Calculated properties

HfCuF6 in P-3 was studied in DFT (PBEsol), where its theoretical band gap equals 0.00 eV.
Ba₂SrZn₃In₉ in Fmm2 was studied in PET-MAD-S 1.6 (machine-learned potential), where its volume equals 26.9 Å³/atom.
Within PET-OMat-S (machine-learned potential), manganese(II) carbodiimide in P6₃/mmc (remark: not the ground state; without LO-TO splitting) is found to have a maximum zone-center phonon frequency (no LO-TO splitting) of 2108 cm⁻¹.
Within DFT (PBEsol), RuAl₂ in I4/mmm (+1% uniaxial strain along [110]) is found to have a reflectance at 589 nm of 44.50 %, a refractive index n (λ = 589 nm) of 4.832, an extinction coefficient at 589 nm of 0.901, a refractive index n (λ = 193 nm) of 2.152 and an extinction coefficient at 193 nm of 2.945.
Within DFT (PBEsol), ordered Ga₀.₂₅Al₀.₇₅P₀.₇₅As₀.₂₅ in Pm is found to have a lattice parameter a of 6.755 Å, a b-axis length of 3.900 Å, a lattice parameter c of 6.755 Å, a density of 3.152 g/cm3, a nearest-neighbor distance averaged over all atoms of 2.376 Å and a lattice angle β of the conventional cell of 109.5 degrees.
CaCo₂Ge₂ in I4/mmm was studied in MS0, where its mean density of states in a window of roughly ±0.4 eV centred on EF equals 0.366 states/eV per atom.
Mg₄BiSe₂Cl in I4/mmm was studied in DFT (r2SCAN), where its formation energy equals -1.10 eV per atom.
Mo₃S₂Se₄ in P3m1 was studied in rev-vdW-DF2, where its direction-averaged hole mass mh (harmonic mean) equals 1.068 m_e.
Within DFT (r2SCAN), SrCaCd2O4 in I4/mmm is found to have a mean density of states in a window of roughly ±0.2 eV centred on EF of 0.068 states/eV per atom.
In experiments on C14H10Br2 (P21/c) at ambient pressure, the volume is 11.83 Å³/atom (293 K, diffraction). C₁₄H₁₀Br₂ in P2₁/c (at 1.5 GPa) was studied in HSE06+D3, where its volume equals 10.4 Å³/atom.
Within WC, Pb2CGe in R3m (+1.5% uniaxial strain along [0001]) is found to have a mean density of states in a window of roughly ±0.2 eV centred on EF of 0.257 states/eV per atom and an average electron speed at the Fermi level of 5.784 10⁵ m/s.
Within DFT (PBEsol), Rb₂KNF₆ in Fm-3m is found to have a bulk elastic modulus of 41 GPa.
Pb₂CoPO₆ in Fm-3m was studied in MACE-MPA-0 (machine-learned potential), where its Voigt–Reuss–Hill shear modulus equals 40.38 GPa, its Hill Young's modulus EH equals 110.7 GPa, its elastic stiffness c11 equals 163.6 GPa, its elastic stiffness c12 equals 131.7 GPa, its elastic stiffness c44 equals 73.82 GPa and its Poisson's ratio (Voigt–Reuss–Hill average) equals 0.370.
LaPd4Zn in Cmmm was studied in DFT (r2SCAN), where its formation energy equals -0.76 eV per atom.
Within DFT-LDA, Tl2VI5Br in I4mm is found to have a net magnetization of 0.11 μB per atom.
Within r2SCAN+D3(BJ), GaSb₂Se in R3m is found to have a volume of 26.5 Å³/atom.
Within SevenNet-l3i5+D3(BJ) (machine-learned potential), C18H15IF3NO in P1 (remark: without LO-TO splitting) is found to have a maximum zone-center phonon frequency (no LO-TO splitting) of 3307 cm⁻¹.
ordered MgS₀.₂₅Se₀.₅Te₀.₂₅ in Ama2 was studied in WC (remark: doubtful: it includes the strain energy of another functional's geometry), where its ΔE relative to the I-42m configuration equals 12.86 meV atom⁻¹.
Within hybrid DFT (HSE06), ordered NaI₁.₅Br₀.₅ in C2/m is found to have a theoretical minimum direct band gap of 2.554 eV.
AuCu2Al3 in P4/mmm was studied in OFR2, where its theoretical band gap equals 0.00 eV.
chromium ditelluride in Pnnm (+0.5% biaxial strain in the (001) plane) was studied in DFT (PBEsol) (remark: not the ground state), where its mean density of states in a window of roughly ±0.2 eV centred on EF equals 0.545 states/eV per atom, its largest atomic spin magnetic moment equals 2.327 Bohr magnetons, its elastic strain energy equals 0.530 meV atom⁻¹ and its average in-plane stress (tensile positive) equals 0.762 GPa.
V₅Pd in P4/mmm (-0.8% biaxial strain in the (001) plane) was studied in optB88-vdW, where its mean density of states in a window of roughly ±0.2 eV centred on EF equals 1.160 states/eV per atom.
Within mBEEF, BaFeSeO6 in P312 is found to have a volume of 13.6 Å³/atom.
Within AM05, ordered Rb₁.₅K₀.₅CuSb in Pm is found to have a direction-averaged hole mass mh (harmonic mean) of 1.768 m_e.
Within DFT (r2SCAN), ordered Ba₀.₅Sr₀.₅Ga in P2/m (P-1 order with 56% unlike pairs) is found to have a nearest-neighbor distance averaged over all atoms of 2.979 Å.
Within hybrid DFT (HSE06), post-perovskite magnesium metagermanate (at 8 GPa) is found to have a maximum first-shell O–neighbour separation r_max of 2.012 Å and a relative change in volume ΔV/V0 of -3.771 %.
In the lab, unstrained V3Au (Pm-3m) shows a volume of 15.57 Å³/atom (diffraction). A15 V₃Au in Pm-3n (+0.75% biaxial strain in the (111) plane) was studied in DFT (r2SCAN), where its volume equals 14.3 Å³/atom.
Within PET-OMat-S (machine-learned potential), Ru₂B₃ in P6₃/mmc (+3.38% shear strain between [11-20] and [0001]) is found to have an elastic strain energy of 6.563 meV atom⁻¹ and a stress in shear of 6.509 GPa.
Bi₂PbO₅ in Cmc2₁ (on the lattice of Bi2GeO5) was studied in hybrid DFT (HSE06), where its theoretical minimum direct band gap equals 2.023 eV and its median optical transition energy equals 7.313 eV.
Mg5Y in P6/mmm was studied in BEEF-vdW, where its mean density of states in a window of roughly ±0.2 eV centred on EF equals 0.564 states/eV per atom and its relative energy vs. the Cmmm polymorph equals 61.44 meV atom⁻¹.
Within SOGGA11, Sm₂Ni₂In in Cmmm is found to have a mean density of states in a window of roughly ±0.2 eV centred on EF of 3.151 states/eV per atom, an electron spin polarization in an energy window around EF of 80.67 % and a largest atomic spin magnetic moment of 5.346 Bohr magnetons.
Within DFT (r2SCAN), Zr₃NbIn₂C₂ in P3m1 is found to have a volume of 17.7 Å³/atom.